Simulation summary

Formula; Space group; System; Functional; Result; expt.
AgBO2; I-42d, #122; (110) surface, 11.5 Å film; GW (G0W0@r2SCAN); theoretical Eg 3.64 eV; -
CdSe; Pmmn, #59; -; MACE-MPA-0 (machine-learned potential); average volume per atom 33.2 Å³ per atom; CdSe (P63mc): volume 28.05 Å³/atom (diffraction)
Ru5Si3; Pbam; Ge substituting for Si (8-fold site), 1 in 12; MVS; density of states within about 0.4 eV of the Fermi energy 0.784 states/eV per atom; -
YGe2TaO8; I-4m2, #119; sulfur-on-oxygen substitution (site 1 of 2), 3.12% S; r²SCAN; "photon energy at which the absorption coefficient reaches 10 μm⁻¹ 4.401 eV; spectral reflectance at 589 nm 13.27 %; optical constant n at 589 nm 2.146; k (589 nm) 0.000; optical constant n at 193 nm 2.268; k (193 nm) 0.905"; -
Sc2SbBi; Pbcm, #57; (010) surface, 10.8 Å film; r²SCAN; electron work function 4.70 eV; -
TaNbC; P3m1, #156; -; PET-OMAD-S (machine-learned potential); bulk modulus K 209 GPa; -
AlGaPSb; Pm, #6; -; vdW-DF-C09; average volume per atom 24.7 Å³ per atom; -
La3CuGeS7; P63, #173; chlorine-on-sulfur substitution (site 2 of 3), 1 in 14; r²SCAN; "unit-cell edge length a 10.31 Å; c-axis length 6.044 Å; d_avg (doped site to nearest atom) 2.360 Å; relative change in volume per atom 0.876 %"; -